Task: estimate the r2SCAN+rVV10 result for B4Tb (space group #127).
Answer: bulk modulus 189 GPa
In experiments on B4Tb (P4/mbm), the bulk modulus is 176.1 GPa (powder, 295 K, diamond-cell XRD to 10 GPa).

Task: estimate the vdW-DF3-opt2 result for AlLiO6Si2 (space group #15).
Answer: bulk modulus 140 GPa
Experimentally, AlLiO6Si2 (C2/c) has a bulk modulus of 145 GPa (resonant ultrasound spectroscopy).

Task: estimate the r2SCANh result for euclase (AlBeHO5Si).
Answer: bulk modulus 161 GPa
As measured, it has a bulk modulus of 159 GPa (euclase, single crystal, isothermal, pressure derivative assumed 4, static compression).

Task: estimate the PBEsol, under hydrostatic pressure result for siderite (CFeO3) (space group #167).
Answer: bulk modulus 115 GPa
Measurements on it find a bulk modulus of 117 GPa.

Q: What does optB86b-vdW give for tistarite (O3Ti2)?
A: The bulk modulus is 225 GPa.
When O3Ti2 (R-3c) is measured, the bulk modulus is 208 GPa.

Q: What does r2SCAN+D3, Reuss's bound, as under hydrostatic pressure give for ferroelectric NNaO2?
A: The bulk modulus is 31 GPa.
Experimentally, NNaO2 (Imm2) has a bulk modulus of 21.9 GPa (single crystal, X-ray diffraction in a diamond anvil cell).

Task: estimate the optB86b-vdW result for hexagonal La2O3 (space group #164).
Answer: bulk modulus 121 GPa
In the lab, La2O3 (P-3m1) shows a bulk modulus of 113 GPa (A-type hexagonal).

Task: estimate the BLYP result for C2GeTi3 (space group #194).
Answer: bulk modulus 157 GPa
In the lab, it shows a bulk modulus of 179 GPa (anvil cell compression).